First-principles data

Task: estimate the PBEsol+SOC result for Co3 Cr1 Mg2 S8 (R-3m) (remark: not the ground state).
Answer: largest atomic spin magnetic moment 2.766 μ_B and largest absolute orbital contribution to an atom's magnetic moment 0.020 μ_B

Task: estimate the TASK result for Sb substituting for O in AgNCO (P21/m) (1 in 8) (remark: doubtful: differences from other cells or methods may come from unequal k-meshes, smearings or other settings).
Answer: largest atomic spin magnetic moment 0.286 μ_B

Q: What does r2SCAN meta-GGA give for a Pb-on-As substitution (Pb_As) in As1 Mn3 (P21/m) (on 1 of 8 sublattice sites)?
A: The largest atomic spin magnetic moment is 4.213 μ_B.

Task: estimate the r²SCAN+rVV10 result for Mg substituting for V (site 1 of 3) in TiV3O6 (R3m) (1 in 9).
Answer: largest atomic spin magnetic moment 1.436 μ_B

Task: estimate the DFT-LDA result for monoclinic manganese metagermanate (remark: not the ground state).
Answer: largest atomic spin magnetic moment 4.525 μ_B
As measured, MnGeO3 (C2/c) has an ordered moment of 4.29 μB (for Mn, 4 K, neutron powder diffraction).

Q: What does HSE03 give for a Cs2 Ni1 Rh2 S4(110) slab (Fmmm) (5.1 Å thick layer)?
A: The largest atomic spin magnetic moment is 0.922 μ_B.

Task: estimate the r2SCAN meta-GGA result for an O4 Ta1 V1(001) slab (P21/c) (7.5 Å thick layer).
Answer: largest atomic spin magnetic moment 1.680 μ_B

Task: estimate the r2SCAN meta-GGA result for a neutral vacancy on the H sublattice (V_H) in H2 K1 O2 P1 (C2/c) (24-atom supercell) (remark: doubtful: the result may have an error that comes from the set-up or the analysis).
Answer: largest atomic spin magnetic moment 0.132 μ_B

Q: What does AK13 give for SrRuIrO6 (P312) (remark: doubtful: the moment doesn't fit the electron count, so bands are partly filled on this k-mesh)?
A: The largest atomic spin magnetic moment is 0.366 μ_B.

Q: What does DFT (PBEsol) give for a copper(II) hexafluorozirconate(100) slab (C2/m) (8.6 Å thick layer)?
A: The largest atomic spin magnetic moment is 0.721 μ_B.

Q: What does LDA+U give for F6 K1 Mn2 Rb1 (I-42m) (remark: not the ground state)?
A: The largest atomic spin magnetic moment is 4.549 μ_B.

Q: What does DFT-LDA give for a neutral vacancy on the Ge sublattice (V_Ge) (site 3 of 9) in Ge9 Sn7 (P3m1) (48-atom supercell)?
A: The largest atomic spin magnetic moment is 0.000 μ_B.

Task: estimate the BEEF-vdW result for triclinic copper tungstate (remark: not the ground state).
Answer: largest atomic spin magnetic moment 0.618 μ_B
Measurements on it find an ordered moment of 0.67 μB (triclinic cuproscheelite, for Cu).

Task: estimate the r2SCAN meta-GGA result for an elpasolite Rb2NaNiF6(110) slab (5.9 Å thick layer) (remark: doubtful).
Answer: largest atomic spin magnetic moment 0.880 μ_B

Task: estimate the DFT (PBEsol) result for a (010) slab of F4 Ni1 Sr1 (approximately 7 Å thick, indexed in the ordered unit cell, with H on the outermost F sites).
Answer: largest atomic spin magnetic moment 1.417 μ_B

Q: What does DD-r²SCANH give for N substituting for O (site 5 of 5) in Cs2Bi2O5 (P1) (5% N)?
A: The largest atomic spin magnetic moment is 0.449 μ_B.